r²SCAN+D4 predicts that C4H7BrINTe2 [Cc] (at 3 GPa) has a mean atomic volume of 13.7 A^3/atom.
vdW-DF3-opt1 predicts that PdTa [Pm3̄m] has a mean atomic volume of 16.4 A^3/atom.
SevenNet-0 (machine-learned potential) gives AlAgSiSe₄ [I4̄] a mean atomic volume of 25.6 A^3/atom.
r2SCAN gives K₃SeF [Pm3̄m] a mean atomic volume of 26.5 A^3/atom.
r2SCAN predicts that SnZn₃Cu₁₂ [P4/mmm] (pressure: 8 GPa) has a mean atomic volume of 11.9 A^3/atom.
HSE06 predicts that VZr₄Ge₃ [I4/mcm] has a mean atomic volume of 18.1 A^3/atom.
PET-OMat-S (machine-learned potential) gives PuPt2 [Fd-3m] a mean atomic volume of 19.1 A^3/atom. Measurements on PuPt2 (Fd-3m) find a volume of 18.53 Å³/atom (diffraction).
SevenNet-l3i5 (machine-learned potential) gives Ti₂ZrCa₃O₉ [P3̄m1] a mean atomic volume of 12.8 A^3/atom.
HSE06 gives NpCl₃ [P6₃/m] a mean atomic volume of 25.7 A^3/atom. Experimentally, it has a volume of 25.36 Å³/atom (diffraction).
Tersoff (force field) gives zinc blende Si₀.₅Ge₀.₅ (uniaxially strained by +1% along [001]) a mean atomic volume of 21.4 A^3/atom.
LDA predicts that Mn₂O₃ [Ia3̄] has a mean atomic volume of 9.7 A^3/atom. In the lab, it shows a volume of 10.48 Å³/atom (diffraction).
PET-OMAD-S (machine-learned potential) predicts that Zn₂Rh₄TiMg [P4/mmm] has a mean atomic volume of 13.7 A^3/atom.
LDA gives LiNi2Al [P4/mmm] a mean atomic volume of 10.8 A^3/atom.
PBEsol+D3(BJ) gives MgCdSe2 [R-3m] a mean atomic volume of 20.5 A^3/atom.
rev-vdW-DF2 gives Pt₃SSe₂Te₃ [P3m1] a mean atomic volume of 22.3 A^3/atom.
HSE06+D3 gives ZrS₃ [P2₁/m] a mean atomic volume of 21.1 A^3/atom.
SevenNet-l3i5 (machine-learned potential) gives FeLa₂O₄ [I4/mmm] a mean atomic volume of 14.5 A^3/atom.
HSE06 predicts that BiTiCaNaO₆ [F4̄3m] has a mean atomic volume of 12.5 A^3/atom.
HSE06 predicts that Pb2ScBiO6 [Fm-3m] has a mean atomic volume of 14.1 A^3/atom.
r2SCAN gives Hf3AgCu2Zn3 [P-62m] a mean atomic volume of 16.4 A^3/atom.
r2SCAN gives Al₂Ga₂B₃As₇ [R3m] ((0001) plane strained biaxially by +1.5%) a mean atomic volume of 19.3 A^3/atom.
r2SCAN gives Al₄GaN₂P₃ [R3m] ((101̄0) plane strained biaxially by -0.8%) a mean atomic volume of 16.2 A^3/atom.
PBEsol predicts that YPo [Fm3̄m] has a mean atomic volume of 30.5 A^3/atom. Measurements on YPo (Fm-3m) find a volume of 30.53 Å³/atom (diffraction).
MACE-MPA-0 (machine-learned potential) gives NiCu₂Fe₅ [R3̄m] a mean atomic volume of 11.9 A^3/atom.
LDA predicts that A15 PdV₃ has a mean atomic volume of 13.1 A^3/atom. In the lab, it shows a volume of 14.07 Å³/atom (diffraction).
r2SCAN predicts that Cu₂Rh₇Sr₃ [R3̄m] (pressure: 5 GPa) has a mean atomic volume of 17.1 A^3/atom.
PBEsol predicts that SnGa₆Pd₈Ge [R3] ((0001) plane strained biaxially by +1%) has a mean atomic volume of 15.2 A^3/atom.
r2SCAN predicts that M-type LuTaO4 [C2/c] (+1% biaxial strain in the (100) plane) has a mean atomic volume of 12.1 A^3/atom. Experimentally, unstrained LuTaO4 (P2/c) has a volume of 11.92 Å³/atom (diffraction).
SevenNet-0 (machine-learned potential) predicts that AlCu₂BS₄ [Aem2] has a mean atomic volume of 16.5 A^3/atom.
r²SCAN+rVV10 predicts that NiCoTa₂Si₄ [Pm] has a mean atomic volume of 12.9 A^3/atom.
r2SCAN predicts that SnHf₃Si [Cmmm] has a mean atomic volume of 19.9 A^3/atom.
HSE06 gives Ni₂Fe₃ [P4/mmm] (remark: doubtful: it relaxed to a cell whose proportions differ from the given one's by over 8%) a mean atomic volume of 12.1 A^3/atom.